{"formula": "CsAlSiO4", "sg": "Pna21, #33", "case": "shear strain of +3.6% between the [010] and [001] directions", "xc": "HSE06", "calculated min. direct gap [eV]": 6.435}
{"formula": "Ba2SnTiO6", "sg": "P4/mmm, #123", "xc": "r2SCAN", "calculated min. direct gap [eV]": 2.516}
{"formula": "W2MoS5Se", "case": "sheet", "xc": "HSE06@PBE", "calculated min. direct gap [eV]": 2.290}
{"formula": "BaSrTi2O6", "sg": "Cm, #8", "xc": "HSE06", "calculated min. direct gap [eV]": 3.804, "observed": "BaSrTi2O6 (alloy, Pm-3m): smallest direct gap 3.96 eV (film, optical transmittance)"}
{"formula": "Rb2NiF6", "sg": "Fm-3m, #225", "xc": "PBE", "calculated min. direct gap [eV]": 1.849}
{"formula": "cinnabar-type HgO", "case": "-0.75% (0001) biaxial strain", "xc": "HSE06@PBE", "calculated min. direct gap [eV]": 2.324}
{"formula": "tetradymite-type Sb2SeTe2", "sg": "R-3m, #166", "case": "+1.5% [11-20] uniaxial strain", "xc": "PBEsol0", "remark": "doubtful: the step to a band edge, which was taken from another method's bands, may not hold here", "calculated min. direct gap [eV]": 0.158, "observed": "unstrained Sb2SeTe2 (R-3m): band gap 0.34 eV (296 K, optical transmission)"}
{"formula": "AlBAs2", "sg": "I212121", "case": "-2% uniaxial strain along [001]", "xc": "HSE06@PBE", "calculated min. direct gap [eV]": 1.328}
{"formula": "CdSiCS", "sg": "P3m1, #156", "case": "-0.5% [0001] uniaxial strain", "xc": "PBE", "calculated min. direct gap [eV]": 0.777}
{"formula": "pre-perovskite PbTiO3", "sg": "I4/m, #87", "case": "+2% (001) biaxial strain", "xc": "PBEsol", "calculated min. direct gap [eV]": 2.270}
{"formula": "In3GaAl2N6", "sg": "Cm, #8", "case": "-3% [100] uniaxial strain", "xc": "HSE06@PBE", "calculated min. direct gap [eV]": 1.737}
{"formula": "Mg6SeTe5", "sg": "Cmmm, #65", "case": "under biaxial strain of +2.4% in the (001) plane, other dimensions fixed", "xc": "HSE06@PBE", "calculated min. direct gap [eV]": 1.115}